Computed values

When unstrained SiO2 (C2/c) is measured, the volume is 11.45 Å³/atom (diffraction). Calculations on coesite (silicon(IV) oxide) (+2.25% biaxial strain parallel to (001)) with BKS (force field) yield an atomic volume of 11.9 Å³ per atom.

With HSE06@PBE, we obtain for ordered CdSn$_{0.5}$Ge$_{0.5}$O$_{3}$ (space group R3) (in the unit cell of Zn$_{2}$SnGeO$_{6}$) a theoretical E$_{gap}$ of 2.94 eV.

Calculations on GaCuAgPt (space group Pmmm) with SevenNet-l3i5 (machine-learned potential) yield a lowest optical-branch frequency at the BZ center (negative for an imaginary mode) of 66.58 cm-1.

Calculations on H$_{2}$YGaO$_{4}$ (space group Pm) (-2% biaxial strain parallel to (001)) with PBE yield an a-axis length of 4.590 angstrom, a unit cell dimension b of 3.219 angstrom, a unit-cell edge length c of 5.277 angstrom, a mass per unit volume of 4.785 g/cm3, an avg. NN distance r$_{NN}$ of 1.429 angstrom and a minimum first-shell coordination distance d$_{min}$ of H of 1.021 angstrom.

Calculations on CrTaSe2Te2 (space group P-6m2) with rVV10 (remark: not the ground state) yield a near-Fermi-level density of states (DOS, window half-width ≈ 0.2 eV) of 0.752 states/eV per atom, a spin polarization ratio near the Fermi energy of 39.06 % and a largest on-site spin moment of 2.143 μB.

With PBE+D3(BJ), we obtain for TiS2 (space group P-3m1) (+1.5% biaxial strain in the (0001) plane) a lowest optical-branch frequency at the BZ center (negative for an imaginary mode) of 150.2 cm-1.

With r2SCAN, we obtain for Au2CuSn (space group P4mm) (remark: doubtful) a Fermi-surface average of v$_{F}$ of 10.01 10⁵ m/s.

Calculations on NbCuKN$_{2}$ (space group P$\bar{4}$m2) (in the unit cell of KCuVN$_{2}$) with PBEsol yield a near-Fermi-level density of states (DOS, window half-width ≈ 0.2 eV) of 0.475 states/eV per atom.

Calculations on Zn$_{3}$Hg$_{3}$S$_{5}$Se (space group P3m1) (+2% equibiaxial strain in (0001), other strain components zero) with PBEsol yield an avg. NN distance r$_{NN}$ of 2.432 angstrom, a minimum first-shell coordination distance d$_{min}$ of Se of 2.462 angstrom and a longest Se–X distance (X = first-shell neighbor) of 2.627 angstrom.

As measured, BaTiO3 (P4mm) has an electron mass of 6.5 m_e (n-type). Calculations on cubic barium metatitanate (space group Pm$\bar{3}$m) with PBE+U yield an electron effective mass m* of 0.67 m0.

Measurements on Si3N4 (P31c) find a formation enthalpy of -828.9 kJ/mol (α). Calculations on alpha-Si3N4 (space group P31c) with PBE+D3 (remark: doubtful: it includes the strain energy of another functional's geometry) yield a formation energy of -1.25 eV/atom.

With r2SCAN, we obtain for Sr2ZrSnO6 (space group P4/mmm) (on the lattice of Ba2ZrSnO6) (remark: doubtful) a harmonic mean of the directional hole effective masses of 1.206 m0.

Calculations on Cs4HfSnCl12 (space group R-3m) (+3% biaxial strain in the (10-10) plane, other dimensions held) with PBEsol yield an avg. NN distance r$_{NN}$ of 2.722 angstrom, a minimum first-shell coordination distance d$_{min}$ of Sn of 2.450 angstrom and a longest Sn–X distance (X = first-shell neighbor) of 2.455 angstrom.

Calculations on Sn$_{4}$AuGd$_{2}$ (space group P$\bar{4}$m2) (uniaxial ε_[100] = +2.4%, ε$_{⊥}$ = 0) with PBEsol yield a magnetic moment per atom of 2.01 μB per atom.

With LDA, we obtain for cadmium indium selenide (CdIn$_{2}$Se$_{4}$) (space group Fd$\bar{3}$m) (in the unit cell of CdIn$_{2}$S$_{4}$) a harmonic mean of the directional hole effective masses of 0.631 m0.

With r2SCAN, we obtain for Al$_{12}$P$_{6}$As$_{3}$BiSb$_{2}$ (space group P1) a harmonic mean of the directional hole effective masses of 0.261 m0.

Calculations on Ga$_{3}$Li (space group Pm$\bar{3}$m) (in the unit cell of LiAl$_{3}$) with PBEsol+D3(BJ) yield a near-Fermi-level density of states (DOS, window half-width ≈ 0.2 eV) of 0.316 states/eV per atom.

Calculations on GaAlAs2 (space group Pmn21) with HSE06@PBE yield a theoretical E$_{gap}$ of 1.96 eV.

With LDA, we obtain for ordered GeSe$_{0.5}$Te$_{0.5}$ (space group Pmn2$_{1}$) ([001]–[010] shear strain: +2.25%) an electron effective mass m* of 0.31 m0.

With PBEsol, we obtain for ordered Sn$_{0.2}$Ge$_{0.4}$Si$_{0.4}$ (space group Cm) (-3% equibiaxial strain in (100), other strain components zero) (remark: doubtful) a total energy per atom referenced to zero strain of 25.63 meV/atom.

Calculations on ordered Hf$_{1.5}$Zr$_{0.5}$NbN$_{3}$ (space group P3m1) (-1.2% biaxial strain parallel to (0001)) with r2SCAN yield a near-Fermi-level density of states (DOS, window half-width ≈ 0.4 eV) of 0.356 states/eV per atom and an average in-plane normal stress (+ tensile, − compressive) of -5.309 GPa.

Calculations on SnZrCa$_{2}$O$_{6}$ (space group P4/mmm) with r2SCAN (remark: doubtful) yield a harmonic mean of the directional hole effective masses of 1.421 m0.

With HSE03, we obtain for a sheet of InSbSTe$_{2}$ (in the unit cell of BiSbSTe$_{2}$) (remark: doubtful) a valence band maximum below the vacuum level of 5.99 eV.

Calculations on Ni$_{2}$Pt (space group P2/m) (+0.5% biaxial strain parallel to (001)) with PBEsol yield an atomic volume of 12.2 Å³ per atom.

Experiment gives unstrained RuSi0.5Ge0.5 (alloy, P213) a band gap of 0.2 eV (electrical transport). With HSE06@PBE, we obtain for Ru2GeSi (space group P21) (-1.6% uniaxial strain along [010]) (remark: doubtful: the step to a band edge, which was taken from another method's bands, may not hold here) a theoretical smallest valence-to-conduction band gap at the same k-point of 0.285 eV.

Calculations on ordered CdTe$_{0.75}$Se$_{0.25}$ (space group P$\bar{4}$3m) with PBE yield a theoretical smallest valence-to-conduction band gap at the same k-point of 0.476 eV.

Calculations on GaBP$_{2}$ (space group R3m) with PBEsol (remark: doubtful: the gap is so narrow that the bands may be inverted) yield an electron effective mass m* of 0.31 m0.

With PBE, we obtain for ScFe10Si2 (space group Immm) a magnetic moment per atom of 1.54 μB per atom.

With PBE+D3(BJ), we obtain for HfSeTe (space group P3m1) a mass per unit volume of 8.025 g/cm3, an avg. NN distance r$_{NN}$ of 2.736 angstrom, an a-axis length of 3.797 angstrom, a unit-cell edge length c of 6.380 angstrom and a Hf-site bond length averaged over the 6 nearest neighbours of 2.772 angstrom.

Experimentally, AlN (P63mc) has a volume of 10.43 Å³/atom (diffraction). Calculations on wurtzite aluminium nitride with MACE-MPA-0 (machine-learned potential) yield an atomic volume of 10.7 Å³ per atom.

Calculations on VWNb$_{2}$O$_{8}$ (space group Cmm2) with r2SCAN yield a near-Fermi-level density of states (DOS, window half-width ≈ 0.4 eV) of 0.249 states/eV per atom, a spin polarization ratio near the Fermi energy of 27.51 % and a largest on-site spin moment of 1.995 μB.

Calculations on K$_{4}$As$_{3}$ (space group Cmcm) with PBE yield an atomic volume of 34.1 Å³ per atom.